DFT results

GGA-PBE gives bcc iron a c12 of 152.6 GPa, a c44 of 97.99 GPa, a largest atomic spin magnetic moment of 2.160 Bohr magnetons, a Poisson's ratio (Voigt–Reuss–Hill average) of 0.313, a speed of sound (longitudinal, polycrystalline) of 6.147 km s⁻¹ and an isotropic aggregate VS of 3.206 km s⁻¹. In the lab, it shows a C12 of 141 GPa (α, single crystal), a C44 of 116.6 GPa (bcc, single crystal, 300 K, adiabatic), an ordered moment of 2.2 μB (for Fe, neutron scattering), a Poisson's ratio of 0.29 (polycrystal, 295 K), a longitudinal speed of sound of 5.952 km/s and a transverse speed of sound of 3.325 km/s (298 K).
GGA-PBE predicts that Ni (Fm-3m) has a c12 of 157.0 GPa, a c44 of 127.6 GPa and a largest atomic spin magnetic moment of 0.607 Bohr magnetons. Experiment gives Ni (Fm-3m) a C12 of 143.2 GPa (single crystal, 303 K, rectangular parallelepiped resonance), a C44 of 124.2 GPa (single crystal, 300 K) and an ordered moment of 0.6 μB (for Ni, reduced to saturation at 0 K).
GGA-PBEsol gives fcc cobalt (remark: doubtful) a c12 of 198.2 GPa, a Poisson's ratio (Voigt–Reuss–Hill average) of 0.292 and a speed of sound (longitudinal, polycrystalline) of 6.597 km s⁻¹. Experimentally, Co (Fm-3m) has a C12 of 160 GPa (298 K) and a Poisson's ratio of 0.337 (β (fcc), 298 K). Experimentally, Co (P63/mmc) has a longitudinal speed of sound of 5.88 km/s (293 K).